C8H10N4O2 (P-1): theory against experiment

Volume: calculated: r2SCAN+rVV10 8.76 Å³/atom | lab: 9.68 Å³/atom (diffraction)